Calculated properties

With PET-OMat-S (machine-learned potential), we obtain for Y3Ru2Ni intermetallic (P4/mmm, tetragonal) a volume per atom of 19.6 Å³/atom. Calculations on Cd4SeSPo2 (I-4, tetragonal) with GGA-PBEsol yield a volume per atom of 31.4 Å³/atom. With BEEF-vdW, we obtain for NiSi2 (Fm-3m) a volume per atom of 13.5 Å³/atom. In the lab, it shows a volume of 13.17 Å³/atom (diffraction). Calculations on digallium pentatelluride (Ga2Te5) (I4/m, tetragonal) with GGA-PBEsol yield a volume per atom of 29.9 Å³/atom. Calculations on Cd7S4Te3 (Imm2) with PET-MAD-S 1.6 (machine-learned potential) yield a volume per atom of 29.2 Å³/atom. Calculations on Ba2CaS3 (barium calcium sulfide) (P-3m1, trigonal) with DFT-LDA yield a volume per atom of 27.7 Å³/atom. Calculations on Al5Sn (Cmmm) with DFT-LDA yield a volume per atom of 17.6 Å³/atom. With GGA-PBEsol, we obtain for Ca2Cs2Br5Cl (Amm2, orthorhombic) a volume per atom of 34.7 Å³/atom. With LC-ωPBE, we obtain for Ga4PAs3 (P-43m) a volume per atom of 21.0 Å³/atom. Calculations on MoPt3 intermetallic (P4/mmm, tetragonal) with HSE yield a volume per atom of 15.0 Å³/atom. With r²SCAN, we obtain for Li3Ta2NbO9 (Cmmm) a volume per atom of 12.2 Å³/atom. With AM05, we obtain for BeGeSb2 (I-42d) a volume per atom of 25.2 Å³/atom.